Q: What does r²SCAN give for a neutral vacancy on the Na sublattice (site 1 of 2) in MnNa₂Se₄Zr (P2/m) (32-atom supercell) (remark: not the ground state)?
A: The average outward breathing displacement of the defect's nearest neighbours is 0.003 Å and the maximum host-atom displacement is 0.075 Å.

Task: estimate the v2-sregTM result for the B₂CIr₂La (100) surface (I4/mmm) (7.7 Å thick).
Answer: electron work function 4.1 eV

Task: estimate the HSEsol result for the AuInSb (11-20) surface (P3m1) (8.1 Å thick) (remark: doubtful: it includes the strain energy of another functional's geometry).
Answer: E_surf 0.7 J m⁻²

Task: estimate the GGA-PBEsol result for a (10-10) slab of CuIn (thickness ≈ 11 Å, Al substituted for the outermost In).
Answer: average nearest-neighbor distance 2.557 Å, separation of the outermost nuclei along the surface normal 8.850 Å and distance from a substituted site to the nearest host atom in the film 2.506 Å

Task: estimate the GGA-PBEsol result for GeRuSm (P4/nmm).
Answer: net magnetization 2.0 Bohr magnetons per atom

Task: estimate the r2SCAN+rVV10 result for P substituting for In in InNbO4 (P2/c) (1 in 4).
Answer: substitution energy 2.3 eV

Q: What does HISS give for the CdSb₂Sr₂ (100) surface (Cmc2₁) (7.1 Å thick)?
A: The electron affinity is 3.3 eV.

Task: estimate the HSE03 result for the CGe₉ (010) surface (Cm) (3.9 Å thick) (remark: doubtful: it includes the strain energy of another functional's geometry).
Answer: E_surf 0.8 J m⁻²

Measurements on InAs0.50Sb0.50 (alloy, zinc blende, F-43m) find a band gap of 0.11 eV (film, 5 K, magneto-infrared transmission).
Q: What does HSE give for the AsIn₂Sb (110) surface (I-42d) (13.4 Å thick)?
A: The computed E_gap is 1.1 eV.

Task: estimate the TASK result for the (100) surface of SrAuP (I-4m2) (4.3 Å film).
Answer: electron affinity 1.6 eV

Task: estimate the HSE result for the BiNa₃Sb₂Sr₃ (10-10) surface (P-62m) (14.2 Å thick).
Answer: E_surf 0.6 J m⁻²

Q: What does GGA-PBEsol give for neutral Al on the Fe site in Al₂B₂Fe (P4/mbm) (40-atom supercell)?
A: The average outward breathing displacement of the defect's nearest neighbours is 0.055 Å and the maximum host-atom displacement is 0.081 Å.

Task: estimate the r²SCAN result for AsHf₈Sb₃ (Amm2).
Answer: density of states N(E) averaged over approximately EF ± 0.4 eV 0.560 states/eV per atom and ΔH_mix relative to Hf₂As (I4/mmm) and Hf₂Sb (I4/mmm) 22.61 meV per atom

Task: estimate the BEEF-vdW result for the P₄SbY₅ (11-20) surface (R-3m) (8.0 Å thick) (remark: doubtful: it includes the strain energy of another functional's geometry).
Answer: E_surf 1.4 J m⁻²

Q: What does LDA give for Hf₃S₃Se₂Te (Cm)?
A: The density of states N(E) averaged over approximately EF ± 0.2 eV is 0.098 states/eV per atom.

Task: estimate the GGA-PBEsol result for the Fe₂GeO₅ (001) surface (Cmcm) (14.2 Å thick).
Answer: electron work function 5.9 eV

Task: estimate the MACE-MPA-0 (machine-learned potential) result for Al₈Co₄Ir₃Rh (P4/mmm).
Answer: bulk modulus B 211 GPa

Task: estimate the LDA result for Al₂Ga₂PSb₃ (Pm).
Answer: ΔH_mix relative to GaAlSb₂ (R3m) and GaAlP₂ (R3m) 40.25 meV per atom

Q: What does LDA give for a 2D sheet of Mo₂STe₃ (C2/m) (2-layer slab)?
A: The electron affinity is 4.0 eV.

Q: What does GGA-PBEsol give for GeTi₂ (I4/mcm)?
A: The density of states N(E) averaged over approximately EF ± 0.2 eV is 0.525 states/eV per atom.

Task: estimate the MS-PBEl result for AlAu (Pnma).
Answer: density of states N(E) averaged over approximately EF ± 0.4 eV 0.233 states/eV per atom

Q: What does SCAN give for the (010) surface of SiGe2N4 (P21/m) (7.6 Å film) (remark: doubtful: it includes the strain energy of another functional's geometry)?
A: The E_surf is 2.5 J m⁻².

Task: estimate the GGA-PBEsol result for Ag₃NaSe₄Zr (P-43m).
Answer: volume per atom 27 Å³/atom

Task: estimate the GGA-PBEsol result for Fe₄NbPt₅ (P4/mmm).
Answer: bulk modulus B 232 GPa

Task: estimate the HSE result for the (100) surface of Zr2PtSi2 (Immm) (5.7 Å film) (remark: doubtful: it includes the strain energy of another functional's geometry).
Answer: E_surf 2.3 J m⁻²

Task: estimate the rVV10 result for a Zn-on-Mo substitution in Mo₂O₈Zr (P-3m1) (with 16.7% zinc).
Answer: net μ_spin per cell 4 Bohr magnetons and largest atomic spin magnetic moment 1.554 Bohr magnetons

Task: estimate the GGA-PBEsol result for a Hf-on-U substitution in B₄ReU (Cmmm) (1 in every 4 substituted).
Answer: density of states N(E) averaged over approximately EF ± 0.4 eV 0.622 states/eV per atom

Task: estimate the BLYP result for β-Ti3Au (Pm-3n).
Answer: density of states N(E) averaged over approximately EF ± 0.4 eV 1.146 states/eV per atom

Task: estimate the mBEEF result for the Br₃CsPd (010) surface (C2/m) (10.7 Å thick) (remark: doubtful: it includes the strain energy of another functional's geometry).
Answer: E_surf 0.1 J m⁻²

Q: What does SCAN+rVV10 give for the Al₂As₄Ba₂Mg (010) surface (C2/m) (4.0 Å thick)?
A: The E_vac − E_VBM is 3.7 eV.

Task: estimate the r²SCAN result for a neutral vacancy on the Co sublattice in Co₂Fe₅Ni (I4/mmm) (32-atom supercell).
Answer: density of states N(E) averaged over approximately EF ± 0.4 eV 0.589 states/eV per atom, spin polarization near the Fermi level -53.44 %, net μ_spin per cell 72.6 Bohr magnetons and largest atomic spin magnetic moment 2.995 Bohr magnetons

Q: What does GGA-PBEsol give for AgBaMg (P4/nmm)?
A: The ΔEf is -0.2 eV per atom.